DFT results

crystal	symmetry	case	theory	remark	result	measured
beta-Ga₂O₃	-	(100) face, d_slab = 17.9 Å	HSE06@PBE	-	calculated band gap 4.0 eV	bulk Ga2O3 (β, C2/m): optical gap = 4.7 eV (single crystal, (100) face, UV transmission)
Nb₂WMo₂	#12	(110) face, d_slab = 8.5 Å	GGA-PBEsol	-	mean distance to the nearest neighbour 2.612 Å; distance between the film's outermost nuclei 7.190 Å; shortest distance between two atoms 2.523 Å	-
Sn₄As₃	#166	-	GGA-PBEsol	-	lattice constant a 4.082 Å; lattice constant c 35.84 Å; density 6.737 g/cm³; mean distance to the nearest neighbour 2.800 Å; shortest distance between two atoms 2.761 Å	a = 4.09, c = 36.06 Å (laitakarite type)
TiO2(B)	C2/m	(001) surface, 19.0 Å film	GGA-PBEsol	doubtful: it includes the strain energy of another functional's geometry	surface energy 0.6 J/m²	TiO2 (rutile, P42/mnm): mean surface energy = 2.2 J/m² (surface enthalpy)
K2PtCl6-type Rb₂TiCl₆	-	Ga-for-Ti substitution (Ga_{Ti}), sublattice concentration 1/4	WC	-	calculated widest gap near the Fermi level 2.062 eV; calculated gap between filled and empty levels 0.000 eV	-
NaMoO₂	#166	(11-20) face, d_slab = 4.2 Å	LDA	-	work function 2.8 eV	-
MoAlB MAB phase	-	neutral Al-site vacancy (V_{Al}), 30-atom cell, chemical potentials of the pure elements	r²SCAN	-	formation energy 1.6 eV	-
wurtzite GaP	P63mc	(10-10) surface, 13.3 Å film	PBE+D3(BJ)	-	calculated band gap 1.4 eV	GaP (wurtzite, P63mc): band gap = 2.13 eV (nanostructure, 4 K)
elpasolite K₂NaAlF₆	-	neutral Al-site vacancy (V_{Al}), 40-atom simulation cell	HSE06@PBE	-	calculated widest gap near the Fermi level 5.442 eV; calculated gap between filled and empty levels 3.853 eV; net spin moment of the cell 3 μB; largest spin moment on one atom 0.373 μB	-
ZrGe	#62	(100) face, d_slab = 14.2 Å	GGA-PBE	-	calculated band gap 0.0 eV	bulk ZrGe (Pnma): band gap = 0 eV (metallic, no gap)
Mg2Zn3O5	Imm2	-	GGA-PBEsol	-	volume 12 Å³ per atom	-
Cu₂GaBS₄	#82	(100) face, d_slab = 10.2 Å	GGA-PBEsol	-	calculated smallest direct gap 1.133 eV	-
PtTe	#166	(11-20) face, d_slab = 4.0 Å	SevenNet-l3i5 (machine-learned potential)	-	surface energy 0.8 J/m²	-
Au	#139	substitutional Mn (Mn_{Au}), +1.6% biaxial strain in the (001) plane, 1/27 doping	GGA-PBE	doubtful: the k-mesh, or the interpolation on it, may be too coarse	density of states within about 0.4 eV of the Fermi level 0.548 states/eV per atom	-
AuCu3-type LaPd₃	-	(111) face, d_slab = 4.9 Å	GGA-PBE	-	mean distance to the nearest neighbour 2.853 Å; distance between the film's outermost nuclei 2.850 Å; shortest distance between two atoms 2.801 Å	-
AlGa2B3N6	Cm	-	GGA-PBEsol	doubtful	mean electron effective mass 0.43 electron masses	-
SnSi3	P-3m1	(10-10) surface, 3.5 Å film, hydrogen-capped	GGA-PBE	-	electron affinity 3.6 eV	-
NiAl₇	#12	neutral H in an interstitial position (Hᵢ), 32-atom simulation cell	GGA-PBEsol	-	largest shift of a host atom 0.311 Å	-
Rb₃Bi	#194	-	r²SCAN	-	calculated smallest direct gap 0.259 eV	-
Hf₂TiN₃	#71	(001) face, d_slab = 18.7 Å	GGA-PBEsol	-	mean distance to the nearest neighbour 2.158 Å; distance between the film's outermost nuclei 17.00 Å; shortest distance between two atoms 2.044 Å	-
rock-salt InN	Fm-3m	(001) surface, 7.1 Å film	MACE-MPA-0 (machine-learned potential)	-	surface energy 0.8 J/m²	-
TaNbC₂	#12	(100) face, d_slab = 11.1 Å	GGA-PBEsol	-	density of states within about 0.2 eV of the Fermi level 0.294 states/eV per atom	-
Ti₂CN	#123	-	GGA-PBEsol	-	lattice constant a 3.003 Å; lattice constant c 4.249 Å	-
LuLaTe₆	-	ultrathin sheet	GGA-PBE	-	lattice constant a 4.368 Å; height between the outermost atoms 9.306 Å	-